When FeCoPd2Mn2Ni2 (P2/m) is calculated with HSE06, the N(E) within ~0.4 eV of E_F is 0.312 states/eV per atom, the spin polarization near E_F is -33.03 % and the maximum site-projected spin moment is 3.826 Bohr magnetons.
When a Pd_{Au} center in Au12Ge (Im-3) (1 in every 24 substituted) is calculated with r2SCAN, the substitution energy is -0.5 eV.
When a neutral Y vacancy (site 1 of 3) in Y5ZrSb6 (C2/m) (36-atom cell, from the pure elements) is calculated with HSE06 (remark: doubtful: it includes the strain energy of another functional's geometry), the energy of formation is 4.0 eV.
When a Pb_{Si} center in Pt2Si (I4/mmm) (1 in every 8 substituted) is calculated with LDA, the N(E) within ~0.4 eV of E_F is 0.275 states/eV per atom.
When Nb2W6Mo3 (C2/m) is calculated with LDA, the computed band gap is 0.0 eV.
When an Ir_{Cd} center in zinc-blende CdS (1 in every 16 substituted) is calculated with r²SCAN-L, the total spin magnetic moment of the cell is 3 Bohr magnetons and the maximum site-projected spin moment is 1.788 Bohr magnetons.
We ran HSE06 on Mn6Co6WGe5 (P-62m) (intermediate pair) (remark: doubtful: the cell, or its vacuum, may be too small for this result) and found that its total spin magnetic moment of the cell is 51.5 Bohr magnetons.
When a Sn_{Zn} center in Zn2SiO4-II (1 in every 8 substituted) is calculated with PBEsol, the computed maximum bandgap in the neighbourhood of the Fermi energy is 1.716 eV and the computed highest occupied to lowest unoccupied eigenvalue gap is 1.716 eV. Experiment gives undoped Zn2SiO4 (willemite, R-3) a band gap of 5.4 eV.
We ran r²SCAN+SOC on a neutral Cs_{K} center in Cs2K2CdP2 (R-3m) (49-site supercell, all Δμ = 0 relative to the elemental phases) (remark: doubtful: it includes the strain energy of another functional's geometry) and found that its energy of formation is 0.0 eV.
When a ZrAgAl(10-10) slab (P-62m) (thickness t = 17.6 Å) is calculated with optPBE-vdW, the N(E) within ~0.2 eV of E_F is 0.741 states/eV per atom.
When a Na_{Y} center in β-Y2Si2O7 (1 in every 6 substituted) is calculated with r²SCAN+D3(BJ)-ATM, the total spin magnetic moment of the cell is 2 Bohr magnetons and the maximum site-projected spin moment is 0.273 Bohr magnetons.
We ran HSEsol on a neutral Se vacancy (site 3 of 4) in a sheet of Ta3WSe8 (36-atom cell) and found that its N(E) within ~0.4 eV of E_F is 0.263 states/eV per atom.
When MgS (I-43m) is calculated with PBEsol, the bulk modulus is 43 GPa. Experimentally, MgS (Fm-3m) has a bulk modulus of 78.9 GPa (powder, high-pressure equation of state).
When a neutral V_{Zn} center (site 3 of 7) in ordered Cd0.125Zn0.875O (P3m1) (48-atom supercell) is calculated with r2SCAN (remark: doubtful), the computed maximum bandgap in the neighbourhood of the Fermi energy is 0.413 eV.
We ran BEEF-vdW on Sb substituting for S (site 4 of 4) in Cd4HgS4Se (P1) (1 in 16) (remark: doubtful: the moment doesn't fit the electron count, so bands are partly filled on this k-mesh) and found that its total spin magnetic moment of the cell is 0.666 Bohr magnetons and its maximum site-projected spin moment is 0.116 Bohr magnetons.
When an orthorhombic BiMnO3(001) slab (thickness t = 5.4 Å) is calculated with r2SCAN, the electron affinity (EA) is 3.8 eV.
We ran BEEF-vdW on a Pd4Cu(110) slab (I4/mmm) (thickness t = 3.9 Å) and found that its WF is 5.2 eV.
We ran PBEsol on Ca2AuZn4Si3 (P-4m2) and found that its N(E) within ~0.4 eV of E_F is 0.251 states/eV per atom.
We ran optB88-vdW on Ca3Zn2Ge4 (C2/m) and found that its N(E) within ~0.2 eV of E_F is 0.205 states/eV per atom.
When an AgCuIn2Te4(100) slab (I-42m) (thickness t = 12.6 Å) is calculated with LDA (remark: doubtful: it includes the strain energy of another functional's geometry), the specific surface energy is 0.8 J m-2.
When a NbSn(001) slab (Cmcm) (thickness t = 17.7 Å) is calculated with r2SCAN, the WF is 3.8 eV.
When a ZrMnGe2(101) slab (P4/nmm) (thickness t = 10.4 Å) is calculated with r²SCAN+rVV10 (remark: doubtful: it includes the strain energy of another functional's geometry), the specific surface energy is 1.8 J m-2.
When a neutral V_{Sn} center (next to 4 Si) in Sn2Ge3Si7 (Cm) (36-atom supercell) is calculated with r2SCAN, the average outward breathing displacement of the defect's nearest neighbours is -0.374 angstrom and the maximum change in position of a host atom is 0.673 angstrom.
When a two-dimensional crystal of Hf3TaSe8 (P2/m) (1 monolayer) is calculated with r²SCAN+SOC, the N(E) within ~0.2 eV of E_F is 0.297 states/eV per atom.
We ran r²SCAN+D3(BJ) on H4NBr phase III and found that its shear modulus (VRH average) is 11.53 GPa, its Hill-averaged Young's modulus is 28.49 GPa, its elastic tensor component C11 is 34.26 GPa, its elastic tensor component C12 is 15.02 GPa, its elastic tensor component C13 is 8.25 GPa and its elastic tensor component C33 is 31.48 GPa.
We ran PBEsol on a V2IrTe6(010) slab (C2/m) (thickness t = 7.9 Å) and found that its magnetic moment per atom is 0.3 Bohr magnetons per atom.
We ran PBEsol on a neutral V_{Zr} center in ordered Hf0.5Zr0.5Cu3 (Pmm2) (32-site supercell, all Δμ = 0 relative to the elemental phases) and found that its energy of formation is 2.7 eV.
We ran SCAN+rVV10 on a NdAsO4(001) slab (I4_1/a) (thickness t = 5.7 Å) and found that its magnetic moment per atom is 0.5 Bohr magnetons per atom.
We ran r²SCAN+SOC on a Cl_{Se} center (3-fold site) in Chevrel-phase SrMo6Se8 (1 in every 16 substituted) (remark: doubtful: it includes the strain energy of another functional's geometry) and found that its substitution energy is -0.8 eV.
We ran PBEsol on a ScTlGeCl6(11-20) slab (P312) (thickness t = 6.7 Å) and found that its specific surface energy is 0.1 J m-2.
We ran PBEsol on CsIBrF (I4/mmm) and found that its CBM effective mass is 0.33 mₑ.
When a neutral Mg_{i} center in MgZn3W4O16 (P2) (24-atom supercell) is calculated with r2SCAN, the maximum change in position of a host atom is 0.363 angstrom.